Computed values

We ran PBEsol on Al1 Au6 In1 [P4/mmm] and found that its density of states N(E) averaged over approximately E_F ± 0.2 eV is 0.321 states/eV per atom.

We ran PBEsol on Al1 As3 Ga2 [I-4m2] (-2.4% biaxial strain parallel to (001)) and found that its volume per atom is 22.2 Å^3/atom.

We ran SCAN+rVV10 on Co1 I3 [C2/m] (+1.6% [010] uniaxial strain) and found that its theoretical E_g is 0.98 eV.

When α-Fe (-1.6% [111] uniaxial strain) is calculated with PBEsol, the cell length a is 2.777 Å, the ρ is 8.660 g/cm³, the mean nearest-neighbor separation is 2.373 Å, the minimum first-shell distance around Fe is 2.373 Å, the longest Fe bond length in the first coordination shell is 2.416 Å and the mean transverse strain ε_trans is 0.403 %. Experiment gives unstrained Fe (α (bcc), Im-3m) a density of 7.86 g/cm³. Experiment gives unstrained Fe (α, bcc, Im-3m) a = 2.86 Å (293 K).

We ran r2SCAN+rVV10 on Nb2 S1 Se1 Te2 [P3m1] (P3m1-ordered, unlike-pair fraction 20%) and found that its density of states N(E) averaged over approximately E_F ± 0.4 eV is 0.705 states/eV per atom and its energy relative to the P3m1 ordering with 0% unlike pairs is -1.455 meV/atom.

When B6 Cr1 Nb2 [P6/mmm] is calculated with PBEsol, the magnetic moment is 0.16 μB/atom.

When Au2 Ga1 Ge2 [Cmc2₁] (lattice parameters set to Au₂GaSn₂ values) is calculated with r2SCAN, the Debye characteristic temperature from elastic data is 151.1 K.

When N2 Te1 Ti2 [P-3m1] is calculated with r2SCAN, the ρ is 5.835 g/cm³, the mean nearest-neighbor separation is 2.221 Å, the cell length a is 3.451 Å, the unit-cell parameter c is 6.936 Å and the average nearest-neighbor distance at the 12-coordinate Te site is 3.170 Å.

When C2 Li2 N2 S1 Se1 [Pm] is calculated with HLE16, the theoretical minimum direct energy gap is 4.880 eV.

We ran PBEsol on Fe6 Ni7 Pt1 [P4/mmm] and found that its ΔE_f is -0.04 eV/atom.

When C₁₀H₁₄MgN₄O₈ [P-1] is calculated with HSE06+D3, the volume per atom is 9.2 Å^3/atom. In the lab, it shows a volume of 9.69 Å³/atom (293 K, diffraction).

When Ge1 La1 Mn2 Si1 [I4mm] (+1.5% biaxial strain parallel to (001)) is calculated with MS-PBEl, the magnetic moment is 0.86 μB/atom.

We ran r2SCAN+D3(BJ) on C16H14IN3Se2 [P1] and found that its ΔE_f is 0.03 eV/atom.

When Ag4 Ni5 [I4/mmm] is calculated with r2SCAN, the magnetic moment is 0.32 μB/atom.

We ran N12 on Cu2 P4 Si1 Sn1 [Aem2] and found that its density of states N(E) averaged over approximately E_F ± 0.4 eV is 0.410 states/eV per atom.

We ran r2SCAN+D4 on C₂H₈N₄O₃ [P2₁/c] and found that its volume per atom is 8.4 Å^3/atom. As measured, C2H8N4O3 (P21/c) has a volume of 8.65 Å³/atom (293 K, diffraction).